Computed values

CsBiGeS4 (P21/c, no. 14)
functional: r²SCAN
ΔE_f: -0.77 eV/atom

CrB-type ScSi (Cmcm, no. 63)
functional: PBE0
cell length a: 3.986 Å
unit-cell edge length b: 9.866 Å
cell parameter along the c axis: 3.646 Å
measured: a = 3.988, b = 9.882, c = 3.659 Å (powder, experimental cell quoted from ICSD 42946, on the paper's own axes)

marshite (CuI)
functional: revPBE
static relative permittivity: 8.4
measured: static permittivity = 6.5 (experimental value quoted from Hanson et al.)

Tl3AsSe3 (R3m, no. 160), geometry: r2SCAN-rVV10
functional: G0W0 from r2SCAN, plus r2SCAN's shift by spin-orbit coupling
calculated E_g^dir: 1.25 eV
measured: band gap = 1.3 eV

NiO (Fm-3m, no. 225)
functional: GGA-PBEsol
Ni spin moment: 1.29 μB
measured: ordered moment = 2 μB (rock salt, for Ni)

Ru2VGe (Fm-3m, no. 225)
functional: vdW-DF2
mean atomic volume: 14.7 Å³/atom

rock-salt LaP (Fm-3m)
functional: revTPSS
mean atomic volume: 27.5 Å³/atom
measured: volume = 27.34 Å³/atom (diffraction)

AgBiP2Se6 (R-3, no. 148)
functional: GGA-PBEsol
mean atomic volume: 25.1 Å³/atom
measured: volume = 25.30 Å³/atom (293 K, diffraction)

zincblende ZnS (F-43m, no. 216)
functional: r2SCAN+D4
mean atomic volume: 19.4 Å³/atom
measured: volume = 20.51 Å³/atom (diffraction)

γ(H)-Bi2MoO6
functional: revPBE+D3
remark: D3 may have made this false
ion-clamped dielectric constant: 5.60

FeSi-type OsSi (P213, no. 198), r2SCAN-optimized structure
functional: G0W0 from r2SCAN
calculated E_g^dir: 0.84 eV
measured: band gap = 0.34 eV (cubic)

alpha-MnAs (P63/mmc, no. 194)
functional: rVV10
Mn spin moment: 2.85 μB
As spin moment: 0.10 μB
measured: ordered moment = 2.7 μB (NiAs type, powder, for Mn, 293 K, magnetic form factor extrapolated to zero scattering vector, neutron diffraction), ordered moment = 0.23 μB (NiAs type, for As, magnitude only, polarized neutron diffraction)

NdB6 (Pm-3m, no. 221)
functional: r2SCAN0
mean atomic volume: 10.0 Å³/atom
measured: volume = 10.05 Å³/atom (diffraction)

Fe2P-type Pd2Ge
functional: BEEF-vdW
mean atomic volume: 15.7 Å³/atom

stibiocolumbite (NbSbO4)
functional: r2SCAN+rVV10
cell length a: 5.534 Å
unit-cell edge length b: 4.885 Å
cell parameter along the c axis: 11.857 Å
measured: a = 5.557, b = 4.932, c = 11.795 Å (diffraction, on the paper's own axes)

GdAlO3 perovskite
functional: vdW-DF-cx
cell length a: 5.315 Å
unit-cell edge length b: 7.446 Å
cell parameter along the c axis: 5.245 Å
measured: a = 5.305, b = 7.449, c = 5.254 Å (295 K, diffraction, on the paper's own axes)

C14 Laves phase NbFe2 (P63/mmc, no. 194)
functional: RPBE
ΔE_f: -0.13 eV/atom
measured: formation enthalpy = -61.505 kJ/mol (298 K)

SmCrO3 (Pnma, no. 62)
functional: HSE06+D3
θ_D: 565 K

trigonal Se
functional: r2SCAN+rVV10
cell length a: 4.296 Å
cell parameter along the c axis: 5.037 Å
measured: a = 4.366, c = 4.959 Å (grey hexagonal)

Pb3Bi(PO4)3 (Cc, no. 9)
functional: B3LYP
mean atomic volume: 15.7 Å³/atom

rocksalt NaI
functional: GGA-PBEsol
ω_max(Γ) with LO-TO splitting: 172 1/cm
zone-center LO phonon frequency: 172 1/cm
measured: zone-centre LO phonon = 21.8 meV, or 176 cm⁻¹ (300 K)

D023 HfAl3
functional: HSE06, corrected for spin-orbit coupling
ΔE_f: -0.45 eV/atom
measured: formation enthalpy = -148 kJ/mol (give or take 0.021, at 300 K, by direct drop calorimetry)

TaMn2 Laves phase
functional: GGA-PBE
mean atomic volume: 13.2 Å³/atom
measured: volume = 13.26 Å³/atom (diffraction)

zincblende GaN (F-43m, no. 216)
functional: HSE
ω_max(Γ) with LO-TO splitting: 749 1/cm
zone-center LO phonon frequency: 749 1/cm
measured: zone-centre LO phonon = 740 cm⁻¹ (zincblende, 298 K, Raman)

rock-salt ZrC (Fm-3m)
functional: HSEsol
bulk modulus: 247 GPa
measured: bulk modulus = 206 GPa (298 K)

Re2P (Pnma, no. 62)
functional: r2SCAN, at 300 K with vibrations
mean atomic volume: 13.7 Å³/atom
measured: volume = 13.62 Å³/atom (diffraction)

sulvanite Cu3NbS4 (P-43m, no. 215), r2SCAN-optimized structure
functional: HSE06 with spin-orbit coupling
calculated E_g^dir: 3.11 eV

CaCu5-type LaNi5 (P6/mmm)
functional: vdW-DF3-opt2
shear modulus of a randomly oriented polycrystal: 60.8 GPa
tensile modulus (isotropic): 160 GPa
effective isotropic Poisson ratio: 0.317
elastic stiffness c11: 215 GPa
elastic stiffness c12: 116 GPa
elastic stiffness c13: 95.9 GPa
measured: shear modulus = 55.5 GPa (single crystal), Young's modulus = 162.8 GPa (0 K, resonant ultrasound), Poisson's ratio = 0.31 (ultrasound), C11 = 190 GPa (hexagonal), C12 = 96.9 GPa (hexagonal), C13 = 84.8 GPa (hexagonal)

CsCdAuS2 (Cmme)
functional: BEEF-vdW
ΔE_f: -0.78 eV/atom

chalcopyrite CuGaTe2 (I-42d, no. 122)
functional: HSE06, corrected for spin-orbit coupling
calculated electronic band gap: 1.09 eV
measured: band gap = 1.23 eV (chalcopyrite)

gray tin (Sn)
functional: PBE+D3
remark: the same as without the splitting, since it has no polar mode
ω_max(Γ) with LO-TO splitting: 180 1/cm
measured: zone-centre LO phonon = 200 cm⁻¹ (298 K, semiconducting form)

TlHgCl3 (Pnma, no. 62), geometry: r2SCAN-rVV10
functional: G0W0 from r2SCAN
calculated electronic band gap: 4.34 eV
measured: band gap = 2.74 eV (single crystal, 292 K, optical absorption edge)